WAg₂O₄ in Pnn2, no. 34, on the r2SCAN structure by evGW0 → calculated Eg^dir 3.54 eV [experimental value: optical gap 3.22 eV (at an unstated temperature, on a commercial sample)]
YCuW2O8 in P-1 by GW (G₀W₀@r²SCAN) → calculated Eg^dir 2.65 eV, bandgap calculated with spin–orbit coupling (SOC) 2.49 eV, calculated minimum vertical band gap in the presence of SOC 2.62 eV
VAuS₂ in P6₃/mmc, no. 194 by HSE06 → calculated Eg^dir 0.51 eV
jeppeite (Ti₆K₂O₁₃), on the r2SCAN structure by G₀W₀@r²SCAN → calculated Eg^dir 4.62 eV [experimental value: band gap 3.5 eV (powder)]
erlichmanite (OsS₂), on the r2SCAN structure by G₀W₀@r²SCAN → calculated Eg^dir 0.56 eV
Hf₃CeO₈ in P1, no. 1 by GW (G₀W₀@r²SCAN) → calculated Eg^dir 3.83 eV, QP weight at the VBM 0.75, Z factor at the conduction band edge 0.59, bandgap calculated with spin–orbit coupling (SOC) 3.68 eV, calculated minimum vertical band gap in the presence of SOC 3.70 eV
sulvanite VCu₃S₄ in P4̄3m, no. 215, on the r2SCAN structure by G₀W₀@HSE06 → calculated Eg^dir 2.40 eV
WVCa₂O₆ in I4/m, no. 87 by HSE06 → calculated Eg^dir 1.32 eV
Sr2ErNpN4 in P2/m by HSE06 (remark: 4f levels left out) → calculated Eg^dir 1.65 eV
MoS₂Cl₃ in P2₁/c, no. 14 by HSE06 → calculated Eg^dir 2.23 eV
chalcopyrite ZnSnAs2 in I-42d by LAK → calculated Eg^dir 0.43 eV [experimental value: band gap 0.7 eV (polycrystal, thermal gap from Arrhenius slope of high-temperature conductivity)]
Cs6InS4 in P63mc by HSE06 → calculated Eg^dir 0.77 eV
Cu2In2Se3S in C2 by GW (G₀W₀@HSE06) → calculated Eg^dir 1.14 eV, bandgap calculated with spin–orbit coupling (SOC) 1.13 eV, calculated minimum vertical band gap in the presence of SOC 1.13 eV [experimental value: CuInS0.5Se1.5 (alloy, I-42d): band gap 1.0 eV (film, spray pyrolysis); CuInSe1.5S0.5 (alloy, I-42d): band gap 1.1 eV (film, 295 K, optical transmission)]
NdVO4 in I41/amd, on the r2SCAN structure by G₀W₀@HSE06 (remark: 4f levels left out) → calculated Eg^dir 5.29 eV [experimental value: band gap 3.72 eV (optical absorption)]
InCuSe₂ in P4̄m2, no. 115 by GW (G₀W₀@HSE06) → calculated Eg^dir 0.94 eV [experimental value: InCuSe2 (chalcopyrite, I-42d): band gap 1.04 eV (300 K)]
AlCuBr₄ in P4̄2c, no. 112 by GW (G₀W₀@r²SCAN) → calculated Eg^dir 4.84 eV, bandgap calculated with spin–orbit coupling (SOC) 4.74 eV, calculated minimum vertical band gap in the presence of SOC 4.82 eV [experimental value: optical gap 4.39 eV (powder, diffuse reflectance onset)]